First-principles data

PET-OMat-S+D3(BJ) (machine-learned potential) run on ZrBr4 (P2/c, monoclinic), -1.5% biaxial strain in the (001) plane finished: volume per atom = 31.8 Å^3/atom
GGA-PBEsol run on HfZrTi2O8 (Cm), -3% uniaxial strain along [010] finished: volume per atom = 13.0 Å^3/atom
GGA-PBE run on Mg2CdHgTe4 (Cm) finished: volume per atom = 35.5 Å^3/atom
PET-OMAD-S (machine-learned potential) run on ZnZr2NiIn (Cmmm, orthorhombic), at 5 GPa finished: volume per atom = 17.0 Å^3/atom
GGA-PBEsol run on W2Cu3Co3 (Amm2) finished: volume per atom = 11.8 Å^3/atom
PET-OMAD-S (machine-learned potential) run on NaNbS2 (P63/mmc), +1.5% biaxial strain in the (10-10) plane finished: volume per atom = 17.9 Å^3/atom; vs experiment: unstrained NaNbS2 (P63/mmc): volume = 17.81 Å³/atom (diffraction)
SevenNet-0 (machine-learned potential) run on MgMoO4 (Cmcm, orthorhombic) finished: volume per atom = 13.9 Å^3/atom; vs experiment: MgMoO4 (C2/m): volume = 13.23 Å³/atom (293 K, diffraction)
PET-MAD-S 1.6 (machine-learned potential) run on TaSi3C4 (P3m1, trigonal), -3% uniaxial strain along [11-20] finished: volume per atom = 11.1 Å^3/atom